When C6H8N3O5Re (#2) is calculated with rVV10 (remark: doubtful), the electron band mass is 7.50 m_e.
We ran DSH on CsKTi2O12I2 (#5) and found that its calculated E_gap is 5.73 eV.
When GaSe (gallium selenide) (#225) is calculated with PBEsol, the volume is 20.0 A^3/atom. Experimentally, GaSe (P63/mmc) has a volume of 24.13 Å³/atom (diffraction).
We ran PBEsol on C4H14Br2CoN2O6 (#14) and found that its polycrystalline shear modulus in the Voigt-Reuss-Hill approximation is 7.12 GPa, its polycrystalline Young's modulus (Hill) is 18.15 GPa, its largest single-site spin moment (m_max) is 2.521 μ_B, its Poisson's ratio (Voigt–Reuss–Hill average) is 0.274, its longitudinal wave velocity of the polycrystalline aggregate is 3.254 km/s and its isotropic aggregate VS is 1.815 km/s.
When Sn3GePb10 (R3m) is calculated with MS2, the calculated E_gap is 0.00 eV.
When MoAlGe (#107) is calculated with SCAN, the ΔEf is -0.24 eV atom⁻¹.
When Sc4BiSe3 (#47) is calculated with PET-OMat-S (machine-learned potential), the ΔEf is -1.31 eV atom⁻¹.
We ran HSE06+BSE on AgLi2IrH6 (#164) (biaxially strained by -1% in the (0001) plane) and found that its ground-state direct-exciton binding energy is 0.500 eV and its index of refraction n at a wavelength of 589 nm accounting for electron-hole attraction is 2.204.